DFT-PBE predicts that Hf3Co4Ni2Si6 (space group Fmmm) (remark: doubtful: it includes the strain energy of another functional's geometry) has a ΔE vs. F222 order of -9.003 meV per atom.
DFT-r2SCAN predicts that Sr3Cr2O6 (space group R-3c) has a highest spin magnetic moment among all atomic sites of 2.800 μ_B.
DFT-PBE gives SrMnF4 (space group I4/mcm) a calculated density of 3.970 g/cm³, a mean nearest-neighbour distance of 2.139 angstrom, a unit-cell edge length a of 5.720 angstrom, a c of 11.18 angstrom and an average distance from the Sr site to its 8 nearest neighbors of 2.515 angstrom.
PBEsol+D3 gives ordered Cd0.5Zn0.5Te (space group P3m1) ((0001) biaxial strain, ε∥ = +1.5%, ε⊥ = 0) an average electron effective mass of 0.09 mₑ.
DFT-r2SCAN predicts that high tridymite (SiO2) (+1.6% isotropic strain within the (10-10) plane) (remark: doubtful) has an orientationally averaged effective hole mass (harmonic average) of 1.450 mₑ and an E_strain of 6.348 meV per atom.
PET-OMat-S (machine-learned potential) gives elpasolite Cs2NaInF6 an average volume per atom of 18.6 Å³ per atom. In the lab, it shows a volume of 17.65 Å³/atom (diffraction).
DFT-PBEsol gives ReGa3 (space group P42/mnm) a ΔHf of -0.08 eV/atom.
PBE+D3(BJ) gives B2 LiAu an average volume per atom of 14.3 Å³ per atom.
DFT-PBEsol gives ordered Mg0.5Cd0.5Te (space group P-4m2) a ΔE (vs. R3m phase) of 1.20 meV per atom.
DFT-PBEsol gives Ge11Si (space group Cm) (+0.5% isotropic strain within the (010) plane) an E_strain of 0.524 meV per atom and an average of the two in-plane principal stresses (tension taken as positive) of 0.793 GPa.
DFT-r2SCAN gives a nanosheet of ordered HfS0.5Se1.5 (remark: doubtful) an average electron effective mass of 0.39 mₑ.
RPBE predicts that fluorite-type NiSi2 (uniaxial strain ∥ [001]: -1.5%) has a calculated bandgap of 0.00 eV.
GFN1-xTB (tight binding) predicts that W2MoS9 (space group Cmmm) (pressurized to 2 GPa) has an average volume per atom of 26.8 Å³ per atom.
DFT (LDA) predicts that TaC (space group P-62m) has an incompressibility of 290 GPa. Experimentally, TaC (Fm-3m) has a bulk modulus of 330 GPa (298 K, isothermal).
PBEsol+D3(BJ) predicts that ordered Al0.5Ga0.5As (space group Cm) (44% unlike-species pairs, Cm ordering) (remark: doubtful: it includes the strain energy of another functional's geometry) has a ΔHf of -0.32 eV/atom.
DFT-PBE gives Ga2Cu (space group P-3m1) (in the unit cell of Al2Cu) a basal-plane ρλ of 7.209 10⁻¹⁶ Ω m² and a (ρλ)_c of 12.02 10⁻¹⁶ Ω m².
DFT-PBEsol gives Ti (space group Im-3m) an average volume per atom of 16.5 Å³ per atom. In the lab, it shows a volume of 17.68 Å³/atom (298 K, diffraction).
DFT-PBEsol gives RuCo3NiSi10 (space group Cm) (pressurized to 8 GPa) (remark: doubtful: the cells may differ in a second way, such as a distortion that only some of them made, so their differences needn't come from the stated change) an electronic DOS in a window of about ±0.4 eV centered on the Fermi energy of 0.281 states/eV per atom.
DFT-PBE gives WC-type NbN (space group P-6m2) a calculated density of 8.119 g/cm³, a mean nearest-neighbour distance of 2.235 angstrom, a unit-cell edge length a of 2.960 angstrom, a c of 2.881 angstrom and a minimum pair distance r_min around Nb sites of 2.235 angstrom. Measurements on NbN (P-6m2) find a = 2.95, c = 2.772 Å (WC type, N-deficient, NbN0.80-NbN0.90). Measurements on NbN (phase not stated) find a density of 8.26 g/cm³ (pycnometry).
DFT-r2SCAN predicts that NiSe (space group P42/mmc) has an average volume per atom of 18.5 Å³ per atom. Experiment gives NiSe (P63/mmc) a volume of 15.55 Å³/atom (diffraction).
DFT (LDA) predicts that TaMo (space group R-3m) (remark: doubtful: it includes the strain energy of another functional's geometry) has a ΔE vs. Cmmm order of -18.88 meV per atom.
DFT-PBEsol predicts that Fe2CoPd (space group P4/mmm) ((001) biaxial strain, ε∥ = -1.5%, ε⊥ = 0) has a total magnetic moment per atom of 1.87 μB per atom.
DFT-PBE predicts that CoNiSi2P2 (space group R3m) has an electronic DOS in a window of about ±0.2 eV centered on the Fermi energy of 0.436 states/eV per atom.
PET-OMat-S (machine-learned potential) predicts that Zr2CrCN2 (space group P-3m1) has a C44 of 159.3 GPa, a νH of 0.238, a vL (polycrystal) of 8.154 km/s, a shear sound speed (polycrystalline) of 4.784 km/s and a Debye characteristic temperature from elastic data of 704.1 K.
DFT-PBE predicts that Mg2ZnO3 (space group P-3m1) has an average electron effective mass of 0.30 mₑ.
DFT-PBE gives HAlO2 (space group Pmn21) (at 2.5 GPa) a static dielectric constant ε0 of 10.3.
MS2 predicts that a nanosheet of ordered W0.5Mo0.5Te2 has a calculated bandgap of 1.20 eV.
rVV10 predicts that PdPtSe4O10 (space group P-1) (+2.4% uniaxial strain along [001]) has a unit-cell edge length a of 5.690 angstrom, a cell parameter along the b axis of 6.726 angstrom, a c of 7.243 angstrom, a calculated density of 5.380 g/cm³, a mean nearest-neighbour distance of 1.787 angstrom and a distance from palladium to the closest atom in its first coordination shell of 2.061 angstrom.
DFT-PBE gives CaMn2PAs (space group P3m1) (pressurized to 4 GPa) a highest spin magnetic moment among all atomic sites of 3.227 μ_B.
DFT-PBEsol gives Ti4Co5Ni (space group P4/mmm) (-0.5% biaxial strain in the (110) plane) an average volume per atom of 12.0 Å³ per atom.
HSE06@PBE predicts that a nanosheet of ordered In0.375Ga0.625Se (biaxial in-plane strain ε = +1%) has a calculated bandgap of 2.54 eV.
BLYP predicts that TiSi2O6 (space group C222) (pressurized to 4 GPa) (remark: doubtful) has an average electron effective mass of 3.01 mₑ.